Q: What does r2SCAN give for VZn5 in Cmmm?
A: The mean spins with what they induce (V) is 1.88 μB.

Task: estimate the r2SCAN result for Ti6Ga5Al in C2/m.
Answer: net magnetic moment 0.0 μB/atom

Q: What does r²SCAN+rVV10 give for C10H20N2NiS4 in P21/c?
A: The mean Bader charge (N) is -1.28 e, the mean Bader charge (H) is 0.04 e, the mean Bader charge (Ni) is 0.56 e, the mean Bader charge (C) is 0.17 e and the mean Bader charge (S) is -0.09 e.

Task: estimate the HSE06 result for Fr2Bi2O5 in P1.
Answer: calculated least direct gap 3.32 eV, calculated band gap with spin-orbit coupling 3.09 eV and calculated least direct gap with spin-orbit coupling 3.23 eV

Q: What does r2SCAN give for Y3Mg3Rh2Zn in P-62m?
A: The unscreened plasma energy of free electrons is 3.56 eV, the least unscreened plasma energy over polarisations is 2.80 eV, the lowest plasmon is 12.37 eV, the plasmonic quality −ε1/ε2 at 633 nm is 0.27, the sunlight absorbed by an opaque piece is 35 % and the daylight through a 10 nm film is 23 %.

Q: What does r²SCAN+rVV10 give for Ba6BiI5 in C2/m?
A: The states at the Fermi level per eV per atom of its element (Ba 5d) is 0.90, the states at the Fermi level per eV per atom of its element (Bi 6s) is 0.008, the states at the Fermi level per eV per atom of its element (Bi 6p) is 0.099 and the states at the Fermi level per eV per atom of its element (I 5p) is 0.043.

Q: What does r2SCAN give for Tc2P3 in C2/m?
A: The elastic constant (C46) is -16.7 GPa.

Q: What does r²SCAN+rVV10 give for Sc4Bi2SbAs in P2/m?
A: The interband ε2 (3 eV) is 17 and the interband ε2 (5 eV) is 8.2.

Q: What does r2SCAN give for AgInF5 in Immm?
A: The mean Bader charge (Ag) is 1.34 e, the mean Bader charge (In) is 2.24 e and the mean Bader charge (F) is -0.72 e.

Task: estimate the r²SCAN+rVV10 result for Cu3InTe4 in P-4m2.
Answer: formation energy -0.2 eV/atom

Q: What does r²SCAN+U+rVV10 give for CsTlMnCl4 in P21/m?
A: The net magnetic moment is 0.0 μB/atom.

Task: estimate the r²SCAN+rVV10 result for K3GaSb2 in Ibam.
Answer: electron mass (along a) 0.54 m_e, electron mass (along c) 0.72 m_e and electron mass (along b) 0.73 m_e

Task: estimate the r2SCAN result for NiRhZnIn in F-43m.
Answer: electrons per atom (filled shells, Ni 3d) 9.0, band centre from the Fermi level (filled shells, Ni 3d) -1.80 eV, electrons per atom (filled shells, Rh 4d) 8.6, band centre from the Fermi level (filled shells, Rh 4d) -2.61 eV, electrons per atom (filled shells, Zn 3d) 10 and band centre from the Fermi level (filled shells, Zn 3d) -7.48 eV

Q: What does r2SCAN give for CaIrZnAl in Cmc21?
A: The interband ε2 (3 eV) is 9.2 and the interband ε2 (5 eV) is 4.0.

Task: estimate the r2SCAN result for CaLa2YCo in P4/mmm.
Answer: states at the Fermi level 1.24 per eV per atom

Task: estimate the r2SCAN result for Zr2CSb in P63/mmc (remark: metallic, and in good metals electrons carry most of the heat).
Answer: electronic thermal conductivity by Wiedemann Franz at 300 K 27 W/(m K), bulk over shear modulus 2.46, longitudinal sound speed 5.50 km/s, transverse sound speed 2.83 km/s, mean sound speed 3.17 km/s, Debye temperature 359 K and minimum lattice thermal conductivity 0.90 W/(m K)

Task: estimate the r2SCAN result for L12 Ti3Al.
Answer: shear modulus 67.5 GPa, Young's modulus 168 GPa, Poisson ratio 0.24, density 4.27 g/cm³, hydrostatic bulk modulus 109 GPa and universal anisotropy index 1.1
As measured, Ti3Al (P63/mmc) has a shear modulus of 59 GPa, a Poisson's ratio of 0.31 (polycrystal, 298 K), a density of 4.2 g/cm³ and a bulk modulus of 113 GPa. As measured, Ti3Al (α2, P63/mmc) has a Young's modulus of 145 GPa.

Task: estimate the r2SCAN result for Y2Pd5Ga in I4mm.
Answer: mean Bader charge (Y) 1.75 e, mean Bader charge (Pd) -0.70 e and mean Bader charge (Ga) -0.01 e

Q: What does r²SCAN+U+rVV10 give for MgCoBr4 in C2/m?
A: The hole mass (along b) is 0.46 m_e and the hole mass (along a) is 3.4 m_e.

Task: estimate the r2SCAN result for Sr3ZnAl4O10 in Pca21.
Answer: volume 14 Å³/atom

Task: estimate the HSE06 result for Ca2Cu2HfS5 in C2/m.
Answer: calculated least direct gap 1.26 eV, calculated band gap with spin-orbit coupling 1.03 eV and calculated least direct gap with spin-orbit coupling 1.26 eV

Task: estimate the r2SCAN result for Ti3GeO8 in C222.
Answer: electrons per atom (filled shells, O 2p) 4.9 and band centre from the valence band top (filled shells, O 2p) -2.40 eV

Task: estimate the r2SCAN result for PdCuAl3 in P3m1.
Answer: states at the Fermi level 0.18 per eV per atom

Task: estimate the r2SCAN result for La5Pt2Au2 in Cmce.
Answer: states at Fermi level with spin-orbit coupling 1.00 per eV per atom